First-principles data

HSE06 run on copper platinum fluoride (CuPtF6) (R-3), +2% strain along [0001], no Poisson relaxation finished: total magnetic moment per atom = 0.1 μB/atom
SCAN+rVV10 run on Ti-Mo-Al compound Ti2MoAl (P4/mmm) finished: formation enthalpy = -0.4 eV/atom
r2SCAN+D3(BJ) run on Al2Ga2Se5Te (Cm) finished: hole effective mass (harmonic mean over directions) = 0.362 m_e, highest zone-center phonon frequency of the computed cell = 333.4 cm-1, enthalpy of mixing ΔH_mix from the Cmc21 end members GaAlSe3 and GaAlTe3 = 22.89 meV/atom
r2SCAN run on Pb2SSe (C2/m), under biaxial strain of -3% in the (001) plane (remark: doubtful: the gap is so narrow that the bands may be crossed or inverted) finished: calculated direct band gap = 0.424 eV [experiment: unstrained PbS0.5Se0.5 (alloy, Fm-3m): band gap 0.33 eV (300 K)]
PBEsol run on V-Mo-Rh compound V6MoRh (Cmmm) finished: volume per atom = 13 A^3/atom
r2SCAN run on Nb-Sn-Pb compound Nb10SnPb (C2/m) finished: D_calc = 9.292 g/cm^3, average distance from each atom to its closest neighbor = 2.844 Å, lattice parameter a = 9.301 Å, lattice parameter b = 6.979 Å, c = 7.291 Å, β angle of the conventional unit cell = 108.6 °
PBEsol run on titanium telluride (Ti2Te) (I4/mmm) finished: basal-plane resistivity due to electron-phonon scattering at 300 K = 21.78 uOhm cm, phonon-limited electrical resistivity ρ_c at 300 K = 17.69 uOhm cm, EPC constant λ = 0.335, average distance an electron travels between collisions at 300 K = 5.956 nm
r2SCAN run on silver zinc lead telluride (Ag2ZnPbTe4) (I-42m) finished: D(E) averaged from about 0.2 eV below to about 0.2 eV above E_F = 0.300 states/eV per atom
PBEsol run on Ag2CdGeS2Se2 (C2) finished: highest zone-center phonon frequency of the computed cell = 353.2 cm-1, enthalpy of mixing ΔH_mix from the I-42m end members Ag2CdGeS4 and Ag2CdGeSe4 = 0.859 meV/atom
rVV10 run on La-Y-Ir-Pd compound LaYIrPd (F-43m) finished: D(E) averaged from about 0.2 eV below to about 0.2 eV above E_F = 0.612 states/eV per atom, ⟨v_F⟩ = 5.372 10⁵ m/s
HSE06+D3 run on O1-NiO2 (P-3m1) finished: calculated bandgap energy = 2.7 eV
r2SCAN run on Ru2Cu2Zn3Cd (Fmmm) finished: volume per atom = 14 A^3/atom
PET-OMAD-S (machine-learned potential) run on Cd3HgS2Te2 (R3m) finished: Hill shear modulus = 15.00 GPa, isotropic Young's modulus in the Voigt–Reuss–Hill (VRH) scheme = 40.76 GPa, elastic stiffness c11 = 71.53 GPa, elastic stiffness c12 = 36.84 GPa, elastic stiffness c13 = 33.82 GPa, elastic stiffness c33 = 81.14 GPa
PBEsol run on YScGa2O4Se2 (I4mm) (remark: doubtful) finished: static dielectric constant = 14
SCAN+rVV10 run on ZrNbRu2 (P4/mmm) finished: formation enthalpy = -0.5 eV/atom
HSE06 run on MgGeSe2 (P63mc), on the lattice of MgGeS2 finished: calculated bandgap energy = 1.5 eV
r2SCAN run on TaWVC3 (R3) (remark: doubtful) finished: basal-plane resistivity due to electron-phonon scattering at 300 K = 57.29 uOhm cm, phonon-limited electrical resistivity ρ_c at 300 K = 83.29 uOhm cm, EPC constant λ = 1.228, average distance an electron travels between collisions at 300 K = 1.427 nm
r2SCAN run on CaAl2Si2-type As2BaCd2, at a pressure of 2 GPa finished: wavenumber of the lowest-lying optical phonon at the Brillouin zone centre (negative if imaginary) = 59.31 cm-1, mean κ_lat (T = 300 K) = 4.524 W/m-K, lattice thermal conductivity perpendicular to the c axis at 300 K = 4.931 W/m-K, mean phonon thermal conductivity κ_ph at 300 K, excluding phonon-isotope scattering = 4.577 W/m-K [experiment: As2BaCd2 (P-3m1) at ambient pressure: thermal conductivity 2.83 W/(m K) (polycrystal, 295 K, laser flash)]
r2SCAN+SOC run on Y-Cu-Al compound YCu2Al3 (P6/mmm), applied [0001]–[11-20] shear of +3% finished: D(E) averaged from about 0.2 eV below to about 0.2 eV above E_F = 0.237 states/eV per atom, energy relative to the unstrained structure = 4.022 meV/atom, shear stress component = 2.612 GPa
PBEsol run on barium yttrium lutetium oxide (Ba2YLuO5) (P1) finished: bulk modulus K = 94 GPa
PBEsol run on Mg3Se4Te2Zn3 (P3m1) finished: elastic stiffness c33 = 85.32 GPa, elastic stiffness c44 = 14.68 GPa, Poisson's ratio ν_H in the Hill approximation = 0.335, isotropic aggregate V_P = 4.109 km s⁻¹, shear sound speed (polycrystalline) = 2.046 km s⁻¹, Debye temperature derived from elastic moduli = 230.1 K
PBEsol run on Se2TeZn3 (I-4m2) finished: lattice parameter a = 4.100 Å, c = 17.27 Å, D_calc = 5.510 g/cm^3, average distance from each atom to its closest neighbor = 2.485 Å
PBEsol on HSE06 bands + SOC run on rutile SnO2 (P42/mnm), -2% uniaxial strain along [001] finished: direction-averaged μ_e at 300 K = 344.7 cm²/(V s), μ_e along the stress axis at 300 K = 443.0 cm²/(V s), average electron mobility perpendicular to the stress at 300 K = 295.6 cm²/(V s) [experiment: unstrained SnO2 (cassiterite, P42/mnm): electron mobility 255 cm²/(V s) (lattice mobility)]
r2SCAN run on Mg-Ti-Ru-Ir compound MgTiRuIr (F-43m), under biaxial strain of +1% in the (111) plane finished: D(E) averaged from about 0.2 eV below to about 0.2 eV above E_F = 0.655 states/eV per atom, ⟨v_F⟩ = 4.696 10⁵ m/s, energy relative to the unstrained structure = 2.946 meV/atom, avg. in-plane stress (+ = tension) = 3.223 GPa